Simulation summary

With r²SCAN, we obtain for Ni₁₃Zn₃ (space group Amm2) a computed band gap of 0.00 eV.
Calculations on Y₄Ir₇Ga₆ (space group Im3̄m) with r²SCAN yield a computed band gap of 0.00 eV.
Calculations on monoclinic double perovskite Sr₂CaMoO₆ with HSE yield a computed band gap of 3.80 eV. In the lab, Sr2CaMoO6 (P21/c) shows a band gap of 2.7 eV (powder, diffuse reflectance).
Calculations on Sr4MnAs4 (space group P42/nmc) with r²SCAN yield a computed band gap of 0.00 eV.
With r²SCAN+rVV10, we obtain for K2ZnSi2O6 (space group C2221) a computed band gap of 4.68 eV.
With r²SCAN+U, we obtain for CuFeO₃ (space group R3̄) a computed band gap of 0.75 eV.
With r²SCAN+rVV10, we obtain for Ba₂GeP₂ (space group P2₁/c) a computed band gap of 0.66 eV.
Calculations on Ga₄SnSb₂Se (space group I4̄) with r²SCAN+rVV10 yield a computed band gap of 0.17 eV.
With HSE, we obtain for CaZnSiO4·H2O (space group Cc) a computed band gap of 5.61 eV.
Calculations on BaCdGeSe₄ (space group Ama2) with HSE yield a computed band gap of 2.50 eV. In the lab, BaCdGeSe4 (orthorhombic) shows a band gap of 1.77 eV.
With HSE, we obtain for KMgBO₃ (space group P2₁3) a computed band gap of 6.18 eV.
With HSE, we obtain for Li₂Ni₃F₈ (space group C2/m) a computed band gap of 6.07 eV.